First-principles data

HfCo6Ge3Si3 (P-6m2) by LDA (remark: doubtful: it includes the strain energy of another functional's geometry) => formation energy from the elements -0.6 eV/atom
RuSi (Fm-3m) by PBE => formation energy from the elements 0.0 eV/atom [measured: RuSi (phase not stated): formation enthalpy = -15.9 kcal/mol (298 K)]
rhombohedral B2NSb (#160) by PBE => formation energy from the elements 0.8 eV/atom
tetragonal Ba3Zr3Sn2C2 (#115) by PET-MAD-S 1.6 (machine-learned potential) => formation energy from the elements -0.1 eV/atom
tetragonal hafnium titanate (#115) by r2SCAN => formation energy from the elements -3.5 eV/atom [measured: HfTiO4 (orthorhombic alpha-PbO2 type, disordered, Pbcn): formation enthalpy = -2034 kJ/mol (powder, 298 K, oxide-melt solution calorimetry with tabulated oxide enthalpies)]
BiSb3SeTe5 (R3m) by LDA (remark: doubtful: it includes the strain energy of another functional's geometry) => formation energy from the elements -0.1 eV/atom
cubic K2AuScCl6 (#225) by PET-OMat-S (machine-learned potential) => formation energy from the elements -1.8 eV/atom
HfTiI8 (P2) by PBE (remark: doubtful: it includes the strain energy of another functional's geometry) => formation energy from the elements -1.0 eV/atom
half-Heusler ScPtSb by PBEsol => formation energy from the elements -1.2 eV/atom
trigonal ZrSiGe2 (#156) by PBE (remark: doubtful: it includes the strain energy of another functional's geometry) => formation energy from the elements 0.3 eV/atom
rutile germanium(IV) oxide (#136), started as Pnnm by PBE+D3(BJ) => formation energy from the elements -1.7 eV/atom [measured: formation enthalpy = -138.6 kcal/mol (tetragonal, 298 K)]
monoclinic LuScSi2O7 (#5) by r2SCAN => formation energy from the elements -3.5 eV/atom
Ag2SeBr6 (Fm-3m) by SCAN (remark: doubtful: it includes the strain energy of another functional's geometry) => formation energy from the elements -0.1 eV/atom
CaSbI (Fmmm) by PET-MAD-S 1.6 (machine-learned potential) => formation energy from the elements -1.0 eV/atom
trigonal PbSiAs2 (#156) by LDA => formation energy from the elements 0.3 eV/atom
InAlO3 (R3c) by PBEsol => formation energy from the elements -2.4 eV/atom
GaAlP2 (Pmc21) by PBEsol => formation energy from the elements -0.5 eV/atom
cubic TbCd2Ga (#225) by MACE-MPA-0 (machine-learned potential) => formation energy from the elements -0.2 eV/atom
hexagonal NaAuTe (#194) by PBEsol+D3(BJ) (remark: doubtful: it includes the strain energy of another functional's geometry) => formation energy from the elements -0.4 eV/atom
monoclinic CdCoTe2 (#8) by PBEsol => formation energy from the elements 0.0 eV/atom
trigonal InAlNAs (#156) by MACE-MPA-0 (machine-learned potential) => formation energy from the elements -0.3 eV/atom
orthorhombic MnFe2Pt2Ni7 (#47) by MACE-MPA-0 (machine-learned potential) => formation energy from the elements -0.2 eV/atom
tetragonal KLaSn2S6 (#123) by PET-OMat-S (machine-learned potential) => formation energy from the elements -0.8 eV/atom
tetragonal In2ClBr (#123) by PET-MAD-S 1.6 (machine-learned potential) => formation energy from the elements -0.9 eV/atom
TiNbO4 (P-4m2) by LDA => formation energy from the elements -3.1 eV/atom
orthorhombic CaPbTi2O6 (#25) by PBEsol => formation energy from the elements -2.8 eV/atom
rhombohedral AlNb2Mo3Co7 (#160) by PBE (remark: doubtful) => formation energy from the elements -0.1 eV/atom
orthorhombic MnNiAs (#25) by PBE (remark: doubtful) => formation energy from the elements -0.2 eV/atom
cubic Ir4Mn3Al (#229) by r2SCAN => formation energy from the elements -0.6 eV/atom
monoclinic MgZnO2 (#12) by SevenNet-l3i5 (machine-learned potential) => formation energy from the elements -2.0 eV/atom
hexagonal Be5Zr (#191) by vdW-DF-cx => formation energy from the elements -0.3 eV/atom
NbCrN2 (P4/mmm) by MACE-MPA-0 (machine-learned potential) => formation energy from the elements -0.6 eV/atom